crystal  space group  lab value  functional  result
cubic Sr₂LaSbO₆  Fm3̄m  -  r²SCAN  electrons per atom (filled shells, Sb 5p) 1.0; band centre from the valence band top (filled shells, Sb 5p) -3.77 eV; electrons per atom (filled shells, O 2p) 5.0; band centre from the valence band top (filled shells, O 2p) -1.63 eV
orthorhombic tantalum cobalt boride TaCoB  Pmmn  -  r²SCAN  elastic constant (C44) 187 GPa; elastic constant (C55) 226 GPa; elastic constant (C66) 222 GPa
bulk Janus 3R-molybdenum sulfide selenide  -  MoSeS (P3m1): optical gap 1.68 eV (film, 1 layer, photoluminescence)  GW (G₀W₀@r2SCAN)  computed least direct gap 1.96 eV; quasiparticle weight at valence top 0.74; quasiparticle weight at conduction bottom 0.76; computed band gap with spin-orbit coupling 1.25 eV; computed least direct gap with spin-orbit coupling 1.87 eV
cubic intermetallic NbRuZn₄  F4̄3m  -  r²SCAN  bulk modulus 170 GPa